Calculated properties

[PBE] monoclinic Hf2Ti3Mo3N8 (Pm, No. 6), +1% axial strain in the [001] direction: atomic volume = 10.6 Å³/atom
[r2SCAN] rhombohedral ordered Sc0.5In0.5N (R-3m, No. 166), under 6 GPa: atomic volume = 11.7 Å³/atom
[PET-MAD-S 1.6 (machine-learned potential)] orthorhombic ordered TiSi0.5Ge0.5 (Pmmm, No. 47), ε_biax = +1.5% in the (001) plane: atomic volume = 15.3 Å³/atom
[PET-OMat-S (machine-learned potential)] cubic Al3RhN (Pm-3m, No. 221): atomic volume = 12.3 Å³/atom
[MEAM (force field)] L12 PdCu3, ε_biax = -1% in the (111) plane: atomic volume = 11.9 Å³/atom [experiment: unstrained PdCu3 (Pm-3m): volume = 12.56 Å³/atom (diffraction)]
[PBEsol] CoNi3Si8 (Pm-3m), +1.5% biaxial strain in the (001) plane: atomic volume = 13.0 Å³/atom
[PET-OMAD-S (machine-learned potential)] tetragonal ordered Mg0.5Zn0.5O (P4/mmm, No. 123), ε_biax = +3% in the (001) plane: atomic volume = 9.9 Å³/atom
[PW91] trigonal ordered In0.5Ga0.5As (P3m1, No. 156), ε_biax = +3% in the (11-20) plane: atomic volume = 27.8 Å³/atom
[PBE+D3(BJ)] hexagonal AlBN2 (P-6m2, No. 187): atomic volume = 12.2 Å³/atom
[PBE+U] orthorhombic Eu2Pt5Pd2In16 (Cmmm, No. 65): atomic volume = 23.0 Å³/atom
[LDA] zinc-blende cadmium(II) telluride (F-43m, No. 216), under 4 GPa: atomic volume = 30.9 Å³/atom [experiment: CdTe (F-43m) at ambient pressure: volume = 34.01 Å³/atom (diffraction)]
[PET-MAD-S 1.6+D3(BJ) (machine-learned potential)] hexagonal B2NP (P-6m2, No. 187): atomic volume = 12.9 Å³/atom
[vdW-DF] TaPtSe4 (P2/m), at 3 GPa: atomic volume = 23.4 Å³/atom
[PBE+D3(BJ)] CsCl-type lithium auride (Pm-3m, No. 221): atomic volume = 14.0 Å³/atom
[PBEsol] SrRuO3 (Pnma), -3% uniaxial strain along [001]: atomic volume = 11.8 Å³/atom [experiment: unstrained SrRuO3 (Pnma): volume = 12.08 Å³/atom (diffraction)]
[PBE] rhombohedral Co3PtGeSi3 (R3, No. 146): atomic volume = 12.2 Å³/atom